DFT results

Within DFT (r2SCAN), ordered Ga<sub>0.5</sub>Al<sub>0.5</sub>P [P-4m2] ((110) plane strained biaxially by -1.6%) is found to have a strain normal to the (110) plane of 1.458 %.
Within hybrid DFT (HSE06), VPd<sub>3</sub>Cu<sub>2</sub> [P4/mmm] is found to have a calculated band gap of 0.0 eV.
LaAlO<sub>3</sub> [P2<sub>1</sub>/m] was studied in HSE06+BSE, where its refractive index at 589 nm with excitons equals 1.933. When LaAlO3 (phase not stated) is measured, the refractive index is 4.98 (at 299792 nm, at 1 THz).
Within DFT (PBEsol), TiSi<sub>2</sub>C<sub>3</sub> [P3m1] is found to have a volume of 11 Å³ per atom.
Within DFT (r2SCAN), K<sub>2</sub>CaCdSb<sub>2</sub> [P-4m2] (uniaxially strained by +2.4% along [100], zero transverse strain) (remark: without LO-TO splitting) is found to have a top optical phonon of 206 cm⁻¹.
ordered AuBr<sub>0.5</sub>I<sub>0.5</sub> [P4<sub>2</sub>cm] was studied in rVV10, where its hole mass (harmonic mean over directions) equals 0.586 m_e, its shear modulus (Hill average) equals 7.07 GPa, its Young's modulus (Hill average) equals 19.08 GPa, its elastic constant C11 equals 28.61 GPa and its elastic constant C12 equals 16.09 GPa.
ordered CuAlSe<sub>0.5</sub>Te<sub>1.5</sub> [C2] was studied in hybrid DFT (HSE06), where its calculated band gap equals 2.1 eV.
Within MACE-MPA-0 (machine-learned potential), CaAl<sub>2</sub>O<sub>4</sub> [P6<sub>3</sub>22] is found to have a lowest optical phonon at the zone centre (negative if imaginary) of -164.7 cm⁻¹.
Within r²SCAN+SOC, LaPtP [I4<sub>1</sub>md] is found to have an energy of formation of -1.5 eV per atom.
Mo3Ir [Pm-3n] (+2% uniaxial strain along [111]) was studied in mBEEF, where its density of states within about 0.2 eV of the Fermi level equals 1.038 states/eV per atom, its energy relative to the unstrained cell equals 4.685 meV/atom and its uniaxial stress, positive in tension equals 5.124 GPa.
Within DFT (r2SCAN), LaRh<sub>2</sub>Zn<sub>2</sub>B [P4/mmm] is found to have a lattice constant a of 4.132 Å, a lattice constant c of 5.758 Å, a density of 8.213 g/cm³ and a mean distance to the nearest neighbour of 2.379 Å.
MgYNi<sub>2</sub>Bi<sub>2</sub> [P-3m1] was studied in DFT-LDA, where its volume equals 19 Å³ per atom.
MgSiO<sub>3</sub> [Ibam] (shear strain of +1.12% between the [001] and [010] directions) was studied in GW (G0W0 from r²SCAN), where its calculated band gap equals 7.4 eV. In the lab, unstrained MgSiO3 (enstatite, Pbca) shows a band gap of 8.8 eV (300 K, normal-incidence specular reflectance).
Within DFT (PBEsol), MgCdZn<sub>5</sub>Se<sub>7</sub> [R3m] is found to have a volume of 24 Å³ per atom.
Within hybrid DFT (HSE06), cubic BAs ((110) plane strained biaxially by +1%) (remark: without LO-TO splitting) is found to have a top optical phonon of 715 cm⁻¹. As measured, unstrained BAs (zinc blende, F-43m) has a highest zone-centre phonon of 697.7 cm⁻¹ (single crystal, Raman spectroscopy).
Ti5WC3 [P3m1] was studied in DFT (PBEsol), where its lowest optical phonon at the zone centre (negative if imaginary) equals 42.97 cm⁻¹, its resistivity from phonons at 300 K (in the basal plane) equals 38.13 μΩ cm, its resistivity from phonons at 300 K (along c) equals 70.66 μΩ cm, its electron-phonon coupling constant λ equals 0.354 and its electrons' mean free path at 300 K equals 4.163 nm.
AlB<sub>2</sub>P<sub>3</sub> [P3m1] (-1.5% uniaxial deformation along [0001]) was studied in DFT (PBEsol) (remark: doubtful: the gap is so narrow that the bands may be crossed or inverted), where its calculated smallest direct gap equals 1.395 eV.
MgGeN<sub>2</sub> [R-3m] was studied in r²SCAN0, where its calculated smallest direct gap equals 5.365 eV. Experiment gives MgGeN2 (Pna21) a band gap of 4.28 eV (film, optical transmittance).
Within PET-OMAD-S (machine-learned potential), CaRuGa<sub>2</sub> [P4/mmm] is found to have an elastic constant C44 of 66.85 GPa, a Poisson's ratio (Hill average) of 0.251, a longitudinal speed of sound in a polycrystal of 4.902 km/s, a transverse speed of sound in a polycrystal of 2.828 km/s and an elastic Debye temperature of 361.6 K.
TaMoSi<sub>4</sub>C<sub>6</sub> [P3m1] was studied in TM, where its volume equals 11 Å³ per atom.
K2ThI6 [P-31m] was studied in r²SCAN+D3(BJ), where its lattice constant a equals 8.451 Å, its lattice constant c equals 7.076 Å, its density equals 4.066 g/cm³, its mean distance to the nearest neighbour equals 3.175 Å and its mean distance from I to its 3 nearest neighbours equals 3.352 Å.
ordered Pb<sub>2</sub>ZnS<sub>1.5</sub>Se<sub>1.5</sub> [P3m1] was studied in hybrid DFT (HSE06), where its calculated smallest direct gap equals 1.958 eV.
BeO [P4<sub>2</sub>/mnm] ((110) plane strained biaxially by +1.5%) was studied in r²SCAN+D3(BJ), where its static permittivity equals 7. As measured, unstrained BeO (P63mc) has a static permittivity of 6.7 (at 10 GHz).
TiCuAg [P6<sub>3</sub>/mmc] was studied in hybrid DFT (HSE06), where its volume equals 15 Å³ per atom.
MgZrO<sub>3</sub> [R-3c] was studied in DFT-LDA (remark: doubtful: it includes the strain energy of another functional's geometry), where its energy of formation equals -3.4 eV per atom.
Within DFT (PBEsol), CaLaFe<sub>2</sub>C<sub>2</sub> [Imma] is found to have a bulk modulus of 67 GPa.
Within DFT (PBEsol), SiGeN<sub>2</sub>O [P2<sub>1</sub>] is found to have an energy of formation of -1.2 eV per atom.
Ag3Pt5 [Amm2] was studied in hybrid DFT (HSE06), where its density of states within about 0.4 eV of the Fermi level equals 0.481 states/eV per atom.
Within DFT (PBEsol), PbGeSeTe [R3m] (remark: doubtful) is found to have a mean lattice thermal conductivity at 300 K of 1.104 W/(m K), a lattice thermal conductivity across the c axis at 300 K of 1.161 W/(m K), a lattice thermal conductivity along the c axis at 300 K of 0.991 W/(m K) and a mean lattice thermal conductivity at 300 K with a single isotope of each element of 1.110 W/(m K).
ordered Ga<sub>0.8</sub>Al<sub>0.2</sub>P<sub>0.8</sub>As<sub>0.2</sub> [Imm2] ((010) plane strained biaxially by -1.6%) was studied in DFT (r2SCAN), where its lattice constant a equals 3.828 Å, its lattice constant b equals 3.926 Å, its lattice constant c equals 27.04 Å, its density equals 4.125 g/cm³, its mean distance to the nearest neighbour equals 2.351 Å and its shortest distance from Ga to its first shell of neighbours equals 2.342 Å.
Within DFT (r2SCAN), ZrGa<sub>2</sub>Ge [I4/mmm] is found to have an energy of formation of -0.4 eV per atom.
Nb<sub>2</sub>W<sub>3</sub>Mo<sub>4</sub> [P-3m1] was studied in r²SCAN+SOC (remark: doubtful: it includes the strain energy of another functional's geometry), where its energy of formation equals -0.1 eV per atom.